HSE12s predicts that Sn2GeSeTe2 in P3m1 has a calculated smallest direct gap of 0.589 eV.

r2SCANh predicts that arsenic pentachloride in C2/m (under 2 GPa) has a calculated smallest direct gap of 2.291 eV.

GLLB-SC predicts that K2NaYCl6 in R-3 (-1.5% biaxial strain parallel to (0001)) has a calculated smallest direct gap of 9.221 eV.

LDA gives gallium nitride in R3m (same cell size and shape as AlN) a calculated smallest direct gap of 2.644 eV. In experiments on unstrained GaN (P63mc), the band gap is 3.39 eV (bulk).

SCAN0 gives Ga2Al10AsP7Sb4 in Cm a calculated smallest direct gap of 1.044 eV.

HSE06 gives AgGa4AlSe8 in P-42m a calculated smallest direct gap of 1.728 eV and a hole mass (harmonic mean over directions) of 0.842 m_e.

PBE0 gives CH2ClI in Pna21 (-0.5% biaxial strain in the (001) plane) a calculated smallest direct gap of 5.359 eV.

HSE12 predicts that titanium nitride bromide in R-3m (+1.5% biaxial strain parallel to (0001)) has a calculated smallest direct gap of 2.737 eV.

evGW0@r2SCAN gives CuCdHgGaTe4 in I-4 a calculated smallest direct gap of 0.836 eV.

rVV10 gives C14H14N4O6 in P-1 (at 1.5 GPa) a calculated smallest direct gap of 1.885 eV.

HSE06 predicts that ordered Hg0.75Zn0.25Se0.5Te0.5 in Pmm2 has a calculated smallest direct gap of 0.186 eV.

HSE06 gives NaCl-type barium oxide a calculated smallest direct gap of 3.329 eV and a hole mass (harmonic mean over directions) of 0.952 m_e. Measurements on BaO (Fm-3m) find a smallest direct gap of 3.98 eV (NaCl type, single crystal, 2 K, direct gap at X point).

HSE06 predicts that InGa6P4Sb3 in Cm has a calculated smallest direct gap of 0.743 eV.

HSE06 predicts that yttrium disilicate in P2_1/m (+1% biaxial strain parallel to (001)) has a calculated smallest direct gap of 7.122 eV.

SCAN0 gives Cu4ZnHgGe2S2Se6 in Cm (-1.5% biaxial strain in the (001) plane) a calculated smallest direct gap of 1.644 eV.

sX-LDA predicts that Ca2ZnGe2O7 in P-421m has a calculated smallest direct gap of 4.746 eV.

evGW@r2SCAN predicts that Hg2Be4Se3Te3 in P3m1 has a calculated smallest direct gap of 0.828 eV.

GW (G0W0@HSE06) gives ordered Ge0.2Sn0.8S1.4Se0.6 in P3m1 (same cell size and shape as ZrSn4S7Se3) a calculated smallest direct gap of 1.546 eV.

evGW@r2SCAN gives Ge4Sn2S3Te3 in P3m1 a calculated smallest direct gap of 0.694 eV.

HSE06 predicts that BaTeWO6 in P3 has a calculated smallest direct gap of 4.435 eV.

TASK predicts that SrAl2O4 in P21 has a calculated smallest direct gap of 6.980 eV. In experiments on it, the band gap is 6.5 eV.

B3PW91 gives C2H8ClN5O in P-1 (under 2 GPa) a calculated smallest direct gap of 6.218 eV.

HSE06+D3 predicts that Sc6S2Se2Te5 in C2/m (at 0.5 GPa) has a calculated smallest direct gap of 1.413 eV.

GW (G0W0@PBE) predicts that silicon in C2/m ((010) plane strained biaxially by +3.6%, remaining dimensions unchanged) has a calculated smallest direct gap of 1.528 eV. Experimentally, unstrained Si (Fd-3m) has a smallest direct gap of 3.4 eV (298 K, at Γ).